Calculated properties

1. B2 AuZn: r²SCAN bulk resistivity at room temperature 10.0 micro-ohm cm; vs observed: resistivity 7.9 μΩ cm (298 K)
2. Pd₂AgZn [P4/mmm]: r²SCAN bulk resistivity at room temperature 2.8 micro-ohm cm
3. Zr4C2SbSe [P-6m2]: r²SCAN bulk resistivity at room temperature 36.0 micro-ohm cm
4. Nb₂Se [C2/m]: r²SCAN bulk resistivity at room temperature 110.0 micro-ohm cm
5. BaSn₃ [P6₃/mmc]: PBEsol+SOC bulk resistivity at room temperature 35.0 micro-ohm cm; vs observed: resistivity 200 μΩ cm (single crystal, 300 K, four-probe)
6. Ta₂Se [P4/nmm]: r²SCAN bulk resistivity at room temperature 140.0 micro-ohm cm
7. Zr₄CO [Pnc2]: r²SCAN bulk resistivity at room temperature 150.0 micro-ohm cm
8. Ca₅Cu₂Ga [I4/mcm]: r²SCAN bulk resistivity at room temperature 58.0 micro-ohm cm
9. Rb₂Au₃ [Immm]: r²SCAN bulk resistivity at room temperature 18.0 micro-ohm cm
10. Sc₄RuPd₃ [P4/mmm]: r²SCAN bulk resistivity at room temperature 9.9 micro-ohm cm
11. Ca₂MgPt₂ [Immm]: PBEsol+SOC bulk resistivity at room temperature 11.0 micro-ohm cm
12. PrZn₃ [Pnma]: r²SCAN bulk resistivity at room temperature 91.0 micro-ohm cm
13. Mn3Pt5 [Cmmm]: GGA-PBEsol bulk resistivity at room temperature 11.0 micro-ohm cm
14. VPd₃ [Pm3̄m]: GGA-PBEsol bulk resistivity at room temperature 34.0 micro-ohm cm
15. HfRuIrIn [F4̄3m]: r²SCAN bulk resistivity at room temperature 14.0 micro-ohm cm
16. DyNi4B [P6/mmm]: r²SCAN bulk resistivity at room temperature 18.0 micro-ohm cm